1. Hf2Zr2O (P-3m1): r2SCAN calculated band gap 0.00 eV
2. TaSbO4 (Pnna, orthorhombic): r2SCAN calculated band gap 3.43 eV [experiment: TaSbO4 (Pna21): band gap = 3.7 eV (powder, diffuse reflectance)]
3. CdSiAsP (I212121, orthorhombic): HSE06 with spin-orbit coupling calculated band gap 1.80 eV
4. t-lanthanum orthovanadate: r²SCAN+rVV10 calculated band gap 3.43 eV [experiment: LaVO4 (monoclinic monazite, P21/c): band gap = 3.5 eV (powder)]